Computed values

## NaCl-type NaI, (001) plane strained biaxially by +1.2%
MACE-MPA-0 (machine-learned potential) results
atomic volume: 35.5 Å3/atom
observed: unstrained NaI (Fm-3m): volume = 33.90 Å³/atom (diffraction)

## MoSeTe, isolated sheet, +1.5% in-plane uniaxial strain perpendicular to the shortest lattice vector
DFT (PBE) results
min. optical phonon freq. at Γ (imag. as negative): 132.3 cm^-1

## VF3 in R-3c, rhombohedral
DFT (PBEsol) results
near-Fermi-level density of states (DOS, window half-width ≈ 0.4 eV): 0.632 states/eV per atom
spin polarisation in the vicinity of the Fermi level: 100 %
highest spin magnetic moment among all atomic sites: 1.876 μ_B

## matlockite-type PbFBr
HSE06@PBE results
computed bandgap: 3.43 eV

## ordered Sc0.5Al0.5N in P4/mmm, tetragonal, +3% shear, axes [100] and [001]
DFT (PBEsol) results
computed bandgap: 0.50 eV

## LiAlSi in P4/nmm
DFT (PBEsol) results
near-Fermi-level density of states (DOS, window half-width ≈ 0.2 eV): 0.179 states/eV per atom
G_VRH: 22.37 GPa
Young's modulus E in the Hill approximation: 57.79 GPa
elastic tensor component C11: 83.21 GPa
elastic tensor component C12: 44.64 GPa
elastic tensor component C13: 20.30 GPa

## Hf6AlC7 in R-3m
DFT (PBE) results
remark: doubtful
near-Fermi-level density of states (DOS, window half-width ≈ 0.4 eV): 0.291 states/eV per atom

## HfTiN in Cmmm, orthorhombic, (001) plane strained biaxially by +3%
vdW-DF-C09 results
computed bandgap: 0.00 eV

## Hf2Ti7 in Amm2, orthorhombic, uniaxial strain ∥ [100]: +3%
AM05 results
computed bandgap: 0.00 eV

## CaFeCoBi2 in I-4m2
PET-OMat-S (machine-learned potential) results
atomic volume: 23.0 Å3/atom

## Al4Se3S in Pm
PBE0@PBE results
computed bandgap: 2.53 eV

## Cu2GaAlO4 in P-3m1, +1.2% biaxial strain in the (0001) plane
hybrid DFT (HSE06) results
computed bandgap: 2.85 eV
observed: unstrained CuAl0.5Ga0.5O2 (alloy, R-3m): band gap = 2.84 eV (optical absorption)